| formula | symmetry | system | functional | remark | result | measured |
|---|---|---|---|---|---|---|
| NbWO4 | P-42_1m, No. 113 | - | r2SCAN-L | - | near-Fermi-level density of states (DOS, window half-width ≈ 0.4 eV) 0.357 states/eV per atom | - |
| RuPt3 | Cmmm | - | PBEsol | - | lowest zone-center optical phonon frequency (negative if imaginary) 85.45 cm-1; electron-phonon coupling constant λ 0.531; mean free path of electrons at room temperature 3.536 nm | - |
| SrCaS2 | R-3m, No. 166 | - | DD-PBE0 | - | calculated direct gap Eg,dir 4.630 eV | - |
| Li3TaO4 | C2/m | +2% biaxial strain in the (001) plane, other dimensions held | MACE-MPA-0 (machine-learned potential) | - | elastic strain energy 5.626 meV per atom; mean biaxial stress (tension positive) 4.415 GPa | - |
| BaZrN2 | P4/nmm, No. 129 | pressure: 4 GPa | BLYP | - | calculated direct gap Eg,dir 1.187 eV | BaZrN2 (P4/nmm) at ambient pressure: smallest direct gap = 1.99 eV (298 K, diffuse reflectance) |
| ScRhNiZn | F-43m, No. 216 | - | WC | doubtful: the average over energy may be far from the value at the Fermi level itself, and can even change the other way | near-Fermi-level density of states (DOS, window half-width ≈ 0.2 eV) 0.545 states/eV per atom | - |
| In2NP | P3m1, No. 156 | (0001) plane strained biaxially by +0.75% | vdW-DF3-opt1 | - | calculated band gap 0.00 eV | - |
| Mg2ScZn | P4mm, No. 99 | - | r2SCAN+SOC | - | formation energy from the elements -0.15 eV/atom | - |